Computed values

Compound, Symmetry, Case, Functional, Remark, Result, observed
Ge7SiAs8Se8, "Fdd2, orthorhombic", -, r2SCAN+rVV10, -, E_f -0.2 eV atom⁻¹, -
8H-ZnS, -, -, r²SCAN, -, volume 20 Å³/atom, "volume = 19.71 Å³/atom (8-layer polytype, diffraction)"
CaY2H4O2, "Imm2, orthorhombic", -, r²SCAN, -, hole effective mass in the heaviest direction 1.07 mₑ; hole DOS mass 0.81 mₑ; VB1–VB2 splitting at the VBM 1.67 eV; smallest energy separation to the next band among states near the valence band maximum 1.47 eV, -
Li2CeMoN4, "I-42m, tetragonal", -, r²SCAN, -, pure quadrupole resonance frequency of ⁷Li 0.119 MHz; ⁷Li quadrupolar coupling constant 0.237 MHz, -
AuAlS2, "Ibam, orthorhombic", -, r2SCAN+D4, -, density ρ 5.55 g/cm³; energy relative to competing phases 46 meV per atom, -
SrSnP, "P4/nmm, tetragonal", -, r2SCAN+rVV10, -, density ρ 4.65 g/cm³; energy relative to competing phases -22 meV per atom; cohesive energy per atom 3.88 eV atom⁻¹; DOS at the Fermi level 0.27 per eV per atom, -
B2SO6, I-42d, -, r²SCAN, -, density ρ 2.81 g/cm³; energy relative to competing phases 37 meV per atom; cohesive energy per atom 5.52 eV atom⁻¹, -
HfBeB, "Pmmm, orthorhombic", -, r2SCAN+rVV10, -, volume 11 Å³/atom, -
LuNiIrB2, "I-4m2, tetragonal", -, r²SCAN, -, rms electron velocity at the Fermi level 6.54 10⁵ m/s, -
ThHfO4, P21/c, -, r²SCAN, -, density ρ 9.61 g/cm³; cohesive energy per atom 7.89 eV atom⁻¹, -
TiTa2Ge2, P4/mbm, -, r²SCAN, -, net magnetization 0.0 μB/atom, -
NaYNi2O4, "P4/mmm, tetragonal", -, r²SCAN, -, E_f -2.0 eV atom⁻¹, -
HfTi2Ru3, "P4/mmm, tetragonal", -, r²SCAN, -, calculated Eg 0.0 eV, -
Ca2Sn, "P6_3/mmc, hexagonal", -, "r2SCAN+rVV10, for the best-conducting or the mean polarisation", -, threshold energy for interband transitions to give ε″ = 1 (most conductive or averaged polarisation) 0.58 eV, -
BaMgSi, "Pnma, orthorhombic", -, r2SCAN+rVV10, -, E_f -0.4 eV atom⁻¹, -
Li2NiH2, "I4/mmm, tetragonal", -, r²SCAN, the magnetic order is undecided, largest atomic magnetic moment 0.26 μB; volume magnetization μ0M 0.04 T; abs((N_↑ − N_↓)/(N_↑ + N_↓)) at EF 2 %; magnetic energy difference ΔE = E_other − EFM (lowest-energy other order) 1 meV per magnetic atom, -
Ac2Ge2O7, "Cmc2_1, orthorhombic", -, r²SCAN, -, calculated direct gap Eg^dir 2.87 eV, -
CaYSe4, "P4mm, tetragonal", -, optB86b-vdW, -, net magnetization 0.0 μB/atom, -
SrZn2N2, "P-3m1, trigonal", -, HSE06, -, calculated Eg 1.7 eV, band gap = 1.6 eV (powder)
AcRh3Ga2, "P6/mmm, hexagonal", -, r2SCAN+rVV10, -, current spin polarization (I_maj − I_min)/(I_maj + I_min) 0.0 %; rms electron velocity at the Fermi level 6.15 10⁵ m/s; lowest Drude plasma frequency in any crystal direction 3.50 eV; product of bulk resistivity and electron mean free path 11.7 10⁻¹⁶ Ω m²; best-axis ρλ product 5.7 10⁻¹⁶ Ω m²; ρ × λ (worst-case axis) 24.4 10⁻¹⁶ Ω m², -
NaSnF3, R3c, -, PBEsol, -, net magnetization 0.0 μB/atom, -
lithium bromosodalite (Li4Al3Si3O12Br), -, -, r2SCAN+rVV10, -, calculated Eg 5.5 eV, -
CsBeAs, "Imma, orthorhombic", "gap: HSE06, wavelength: 589, thickness: 500", r²SCAN, -, calculated Kane energy EP of the lowest direct interband transition 0.24 eV, -
RbIO3, R3m, wavelength: 1064, "crystal optics for second-harmonic generation (r2SCAN's bands, shifted to HSE06's gap)", -, 1064 nm birefringence 0.121; min. phase-matched λ2ω 320 nm, -